Calculated properties

Calculations on X2-yttrium orthosilicate with evGW0 from r²SCAN yield an Eg^dir (evGW₀) of 7.60 eV. As measured, Y2SiO5 (C2/c) has an optical gap of 6.69 eV (8 K).
With evGW0 from r²SCAN, we obtain for 1T-hafnium diselenide an Eg^dir (evGW₀) of 2.52 eV. Experimentally, HfSe2 (P-3m1) has a smallest direct gap of 2.02 eV (1T, reflectivity).
Calculations on sodium tellurite in P2₁/c with evGW0 from r²SCAN yield an Eg^dir (evGW₀) of 6.06 eV.
With evGW0 from r²SCAN, we obtain for MgBe₂P₂ in P3̄m1 an Eg^dir (evGW₀) of 3.83 eV.
Calculations on magnesium zirconate in R3c with evGW0 from r²SCAN yield an Eg^dir (evGW₀) of 7.64 eV.
With evGW0 from r²SCAN, we obtain for alpha-strontium cyanamide an Eg^dir (evGW₀) of 6.92 eV.
With evGW0 from r²SCAN, we obtain for ordered Ge₀.₅Si₀.₅S₂ in I4̄ an Eg^dir (evGW₀) of 4.63 eV.
Calculations on GeSb₄S₇ in P3̄m1 with evGW0 from r²SCAN yield an Eg^dir (evGW₀) of 0.68 eV.
Calculations on orthorhombic MgGeN2 in Pna21 with evGW0 from r²SCAN yield an Eg^dir (evGW₀) of 4.79 eV. As measured, MgGeN2 (Pna21) has a band gap of 4.28 eV (film, optical transmittance).
With evGW0 from r²SCAN, we obtain for BeCdSn2P4 in I-4 an Eg^dir (evGW₀) of 1.72 eV.
With evGW0 from r²SCAN, we obtain for Sn(SCN)F in Pnma an Eg^dir (evGW₀) of 5.18 eV.
With evGW0 from r²SCAN, we obtain for sodium antimonite in C2/c an Eg^dir (evGW₀) of 3.32 eV.
With evGW0 from r²SCAN, we obtain for ZnSnAsP in I2₁2₁2₁ an Eg^dir (evGW₀) of 1.21 eV.
With evGW0 from r²SCAN, we obtain for Ag₂₄S₈ClF₇ in R3 an Eg^dir (evGW₀) of 2.04 eV.
With evGW0 from r²SCAN, we obtain for LiSnBr₃ in R3c an Eg^dir (evGW₀) of 5.05 eV.
Calculations on ZnPSeS₂ in C2/m with evGW0 from r²SCAN yield an Eg^dir (evGW₀) of 3.58 eV.